Ga₄Zn₅Ag (space group R3̄m, #166)
functional: SevenNet-l3i5 (machine-learned potential)
remark: without LO-TO splitting
highest-frequency Γ mode without LO–TO splitting: 168 1/cm

InNi₂Pd (space group P4/mmm, #123)
functional: DFT-PBEsol
magnetic moment: 0.15 Bohr magnetons per atom

Pd
functional: WC
V/N: 14.7 Å³ per atom
experiment: volume = 14.75 Å³/atom (diffraction)

HfSTe (space group F-43m)
functional: PET-OMat-S (machine-learned potential)
Hill shear modulus: 17.88 GPa
Hill-averaged Young's modulus: 46.03 GPa
elastic constant C11: 54.15 GPa
elastic constant C12: 27.04 GPa
elastic constant C44: 21.52 GPa
ν_H: 0.287

Co₂Zr₂HfSc₂ (space group P1, #1), uniaxially strained by -2% along [100]
functional: DFT (r2SCAN)
length of lattice vector a: 5.665 angstrom
cell parameter along the b axis: 6.653 angstrom
c-axis lattice parameter: 7.945 angstrom
density: 7.001 g/cm³
average distance from each atom to its closest neighbor: 2.566 angstrom
shortest Zr nearest-neighbour distance: 2.509 angstrom

In₂B₃N₅ (space group I4̄m2, #119)
functional: hybrid DFT (HSE06)
calculated smallest valence-to-conduction band gap at the same k-point: 1.702 eV

C6Al2Cl10N2S4 (space group P-1), at 3 GPa
functional: HSE06+D3
calculated band gap: 1.59 eV

Sn₃RuY₃Ge₂ (space group P6̄2m, #189), uniaxially strained by +1.5% along [11̄00]
functional: hybrid DFT (HSE06)
V/N: 22.2 Å³ per atom

Sn₂Mn₂Lu (space group I4/mmm, #139)
functional: MS-PBEl
remark: not the ground state
average DOS within approximately ±0.2 eV of the Fermi level: 0.602 states/eV per atom
spin polarization near E_F: -14.30 %
largest on-site spin moment: 2.674 Bohr magnetons

Bi₂CdS₄ (space group R3̄m, #166)
functional: PBEsol+D3(BJ)
effective mass of electrons: 0.22 mₑ

MgLi₂Cl₄ (space group Cmmm, #65)
functional: DFT-PBEsol
E_form: -1.91 eV per atom

Sr2CaBr6 (space group C2/m), +1.5% uniaxial strain along [001]
functional: HSE06+D3
calculated smallest valence-to-conduction band gap at the same k-point: 5.478 eV
strain energy: 0.583 meV atom⁻¹
uniaxial tensile stress (negative in compression): 0.401 GPa